formula, symmetry, case, theory, result, observed
Ir2PdNiSi4, No. 6, +4.5% shear deformation between [100] and [010], r2SCAN meta-GGA, N(E) within ~0.2 eV of E_F 0.238 states/eV per atom, -
rock-salt HfN, -, -, AM05, N(E) within ~0.2 eV of E_F 0.299 states/eV per atom; ⟨v_F⟩ 11.03 10⁵ m/s; polycrystalline shear modulus in the Voigt-Reuss-Hill approximation 171.2 GPa; Hill Young's modulus E_H 429.1 GPa; elastic constant C11 648.4 GPa; elastic constant C12 110.3 GPa, "shear modulus 174 GPa (rock salt), Young's modulus 498 GPa (rock salt, orientation average from single-crystal elastic constants), C11 679 GPa (295 K, neutron scattering), C12 119 GPa (rock salt)"
AuYH4, No. 65, -, GGA-PBE, N(E) within ~0.2 eV of E_F 0.082 states/eV per atom, -
ZrAg, No. 166, -, optB88-vdW, N(E) within ~0.2 eV of E_F 1.014 states/eV per atom; ⟨v_F⟩ 4.077 10⁵ m/s, -
Ti3PtSi4, No. 6, uniaxial [001] strain of +2%, GGA-PBEsol, N(E) within ~0.2 eV of E_F 0.626 states/eV per atom, -
Cu2Co5Ni, No. 123, -, DFT-LDA, N(E) within ~0.2 eV of E_F 1.198 states/eV per atom; near-E_F spin polarization -66.52 %; largest local spin magnetic moment μ_spin 1.567 μ_B, -
Al2PSb, P4/mmm, at 6 GPa, optB88-vdW, N(E) within ~0.2 eV of E_F 0.507 states/eV per atom, -
Hf4PtSi3, No. 6, "(001)-plane biaxial strain: +4.5%, cell clamped out of plane", r2SCAN meta-GGA, N(E) within ~0.2 eV of E_F 0.567 states/eV per atom, -
VCrB7C, No. 6, -, GGA-PBEsol, N(E) within ~0.2 eV of E_F 0.116 states/eV per atom, -
Pt3PdSi4, No. 6, under biaxial strain of +1.2% in the (100) plane, GGA-PBEsol, N(E) within ~0.2 eV of E_F 0.238 states/eV per atom; total energy per atom referenced to zero strain 3.955 meV/atom; mean biaxial stress (tension positive) 3.547 GPa, -
Ge, Ia-3, -, GGA-PBE, N(E) within ~0.2 eV of E_F 0.205 states/eV per atom, -
AlNbAs2Br2, No. 10, -, DFT-LDA, N(E) within ~0.2 eV of E_F 0.519 states/eV per atom, -
VHfS2Se2, -, 2D slab, GGA-PBEsol, N(E) within ~0.2 eV of E_F 0.447 states/eV per atom; near-E_F spin polarization 73.98 %; largest local spin magnetic moment μ_spin 1.087 μ_B, -
WMoO5, No. 107, -, LAK, N(E) within ~0.2 eV of E_F 0.418 states/eV per atom, -
Ti3MoCN, No. 44, uniaxial [010] strain of -3%, r2SCAN meta-GGA, N(E) within ~0.2 eV of E_F 0.545 states/eV per atom; total energy per atom referenced to zero strain 12.78 meV/atom; uniaxial normal stress (compression negative) -9.866 GPa, -
WZrS2Te2, No. 187, -, DFT-LDA, N(E) within ~0.2 eV of E_F 0.509 states/eV per atom, -